Computed values

- hexagonal ZrBeP (space group P63/mmc, hexagonal): r²SCAN theoretical VBM–CBM gap 0.00 eV
- stephanite (Ag5SbS4): an optimally tuned hybrid with spin-orbit coupling theoretical VBM–CBM gap 1.60 eV; vs measured: band gap = 1.62 eV (stephanite, powder, diffuse reflectance spectroscopy)
- monoclinic Lu2Bi2Hf3S12 (space group C2/m, monoclinic): HSE06 theoretical VBM–CBM gap 2.04 eV
- rhombohedral AgBiSe2: HSE06 theoretical VBM–CBM gap 0.73 eV; vs measured: AgBiSe2 (P-3m1): band gap = 0.6 eV (at an unstated temperature)
- cubic CoRuP (space group F-43m, cubic): LDA theoretical VBM–CBM gap 0.00 eV
- triclinic Rb2PdAu2(CN)4 (space group P-1, triclinic): r2SCANh theoretical VBM–CBM gap 2.44 eV
- RaAl2Se4 (space group I422): HSE06 theoretical VBM–CBM gap 4.09 eV
- K2LiNi3O8 (space group R-3m): r²SCAN theoretical VBM–CBM gap 0.00 eV
- triclinic KGe3AsSe5 (space group P1, triclinic): r²SCAN theoretical VBM–CBM gap 1.29 eV
- monoclinic GaP2H3 (space group Cc, monoclinic): HSE06 theoretical VBM–CBM gap 3.17 eV
- layered perovskite Sr2TiO4: HSE06 theoretical VBM–CBM gap 3.54 eV; vs measured: band gap = 3.52 eV (powder, 295 K, diffuse reflectance)
- rhombohedral Cs2Rb3AgAu4 (space group R-3m, rhombohedral): r2SCAN+rVV10 theoretical VBM–CBM gap 0.14 eV
- rhombohedral NiBrCl (space group R3m, rhombohedral): PBE theoretical VBM–CBM gap 0.95 eV
- cubic Rb2AgIrBr6 (space group Fm-3m, cubic): HSEsol theoretical VBM–CBM gap 1.51 eV
- monoclinic MgBe3Si4N8 (space group P21, monoclinic): evGW0 theoretical VBM–CBM gap 7.67 eV
- orthorhombic BaAg2SiSe4 (space group I222, orthorhombic): HSE06 theoretical VBM–CBM gap 1.22 eV; vs measured: BaAg2SiSe4 (tetragonal, I-42m): band gap = 1.83 eV